Simulation summary

PBE0 gives Zn2GaNO2 in Cmc21 a volume per atom of 11.8 A^3/atom.

r²SCAN predicts that GaAl3N3As in P3m1 (-1.6% (0001) biaxial strain) has a (0001) out-of-plane strain of 1.189 %.

GGA-PBEsol gives AgVF6 in C2/m (under uniaxial strain of -1% in the [010] direction) (remark: doubtful) a relative permittivity εr (electronic contribution, averaged over directions) of 4.520 and a static refractive index n(0) averaged over directions of 2.126.

GGA-PBEsol predicts that Cu3Sc2InO6 in C2/m (remark: doubtful: it relaxed to a cell whose proportions differ from the given one's by over 8%) has an effective mass of electrons of 0.74 m_e.

SevenNet-0 (machine-learned potential) gives ScKF4 in P4/mmm a wavenumber of the lowest-lying optical phonon at the Brillouin zone centre (negative if imaginary) of 122.3 1/cm.

HSE predicts that MgCd2Sn in P4/mmm has an electronic density of states near the Fermi level (within about 0.2 eV) of 0.332 states/eV per atom.

HSE predicts that ordered Cs2CdSn0.5Si0.5 in Amm2 (fixed Cs4Zn2SnSi cell) has a mean NN distance of 3.202 angstrom and a Cd-site bond length averaged over the 2 nearest neighbours of 2.641 angstrom.

GGA-PBEsol gives RaSrMgMoO6 in F-43m (fixed BaSrMgMoO6 cell) a static relative permittivity of 29.0.

mBEEF predicts that In4BAs3Sb2 in Cm (remark: doubtful: it includes the strain energy of another functional's geometry) has an E_form of -0.10 eV per atom.

AM05 gives ordered Sc2Hf0.5Ti0.5Ir3 in C2/m (remark: doubtful: it includes the strain energy of another functional's geometry) a mixing energy relative to Sc2HfIr3 and Sc2TiIr3 in the Cmmm structure of 4.186 meV per atom.

LDA predicts that Cs2K2OAt2 in I4/mmm has an effective mass of electrons of 0.27 m_e.

PET-MAD-S 1.6 (machine-learned potential) predicts that CuNbO3 in C2/m (+3% (100) biaxial strain) has a volume per atom of 14.3 A^3/atom. Experimentally, unstrained CuNbO3 (C2/m) has a volume of 13.54 Å³/atom (diffraction).

MACE-MPA-0+D3(BJ) (machine-learned potential) predicts that CsCuSe in Cmcm has an E_form of -0.66 eV per atom.

PBEsol+SOC predicts that CaRuO4 in I41/a has a net spin moment of 0.00 μ_B/atom.

GGA-PBEsol gives VMo3 in Immm a calculated Eg of 0.00 eV.

optPBE-vdW gives Ta3Pd in Pm-3n (remark: without LO-TO splitting) a highest optical phonon frequency at Γ of 241 1/cm.